rhombohedral lead molybdenum sulfide (No. 148) by r²SCAN → V/N 19.2 Å³ per atom [experiment: volume = 18.63 Å³/atom (diffraction)]
hexagonal ZrTi₂ (No. 191) by LDA → net spin moment 0.00 μB/atom
Mg17Zn9MoO27 (R3m) by r²SCAN (remark: the magnetic order is undecided) → net spin moment 0.04 μB/atom
cubic V₆CoSi(211) surface (No. 200) by r²SCAN → work function Φ 3.92 eV